DFT results

B3LYP gives cubic perovskite cesium calcium chloride (#221) a volume per atom of 33.3 Å³ per atom.

Measurements on NbRh3 (Pm-3m) find a volume of 14.43 Å³/atom (diffraction). PBEsol predicts that NbRh3 (Pm-3m) has a volume per atom of 14.2 Å³ per atom.

As measured, NaNiO2 (C2/m) has a volume of 9.98 Å³/atom (diffraction). r2SCAN+U, at 300 K with vibrations predicts that monoclinic sodium nickel oxide has a volume per atom of 10.0 Å³ per atom.

AM05 gives Sc5Ge3 (scandium germanide) (#193) a volume per atom of 19.6 Å³ per atom.

Experimentally, LiGaO2 (Pna21) has a volume of 10.75 Å³/atom (diffraction). LDA predicts that LiGaO2 (Pna21) has a volume per atom of 10.3 Å³ per atom.

When YbAs (Fm-3m) is measured, the volume is 23.12 Å³/atom (diffraction). AM05 predicts that YbAs (Fm-3m) has a volume per atom of 23.2 Å³ per atom.

Measurements on CoP (Pnma) find a volume of 11.66 Å³/atom (diffraction). optB86b-vdW gives cobalt monophosphide (CoP) (#62) a volume per atom of 11.4 Å³ per atom.

PBEsol gives the Sc-Ag compound ScAg2 (#139) a volume per atom of 18.0 Å³ per atom.

Experiment gives HgF2 (Fm-3m) a volume of 14.17 Å³/atom (diffraction). HSE06+D3 predicts that mercuric fluoride (HgF2) (#225) has a volume per atom of 14.1 Å³ per atom.

PBEsol gives RbPb2Cl5 (rubidium lead chloride) (#14) a volume per atom of 27.6 Å³ per atom.

Experimentally, ZnSnAs2 (I-42d) has a volume of 25.04 Å³/atom (diffraction). PBE gives chalcopyrite zinc tin arsenide a volume per atom of 26.3 Å³ per atom.

PBE+U predicts that Sc3CrO6 (R-3) has a volume per atom of 11.6 Å³ per atom.